Calculated properties

Experiment gives AgGaS2 (I-42d) a band gap of 2.55 eV (chalcopyrite). According to r²SCAN0, tetragonal AGS (at the r²SCAN equilibrium geometry) has a theoretical electronic band gap of 3.22 eV.
Experiment gives Ag2WO4 (Fd-3m) a band gap of 3.21 eV (powder, diffuse reflectance). According to DD-RSH-CAM with spin-orbit coupling, gamma-silver tungsten oxide (Fd-3m, No. 227) (at the r²SCAN equilibrium geometry) has a theoretical minimum direct band gap of 4.54 eV.